crystal	symmetry	case	theory	volume [Å³ per atom]	experiment
YLuAl2O6	P-3m1, #164	-	r2SCAN meta-GGA	11.5	-
2H-SnS2	P-3m1, #164	-0.8% biaxial strain parallel to (0001)	PET-OMAD-S+D3(BJ) (machine-learned potential)	20.9	-
AgCrSe2	R3m, #160	+0.5% biaxial strain parallel to (0001)	GGA-PBE	21.6	unstrained AgCrSe2 (R3m): volume = 20.74 Å³/atom (300 K, diffraction)
ordered W0.25Mo0.75S1.5Se0.5	Pm, #6	ε_[010] = +0.5%, uniaxial	r²SCAN+D3(BJ)	18.6	-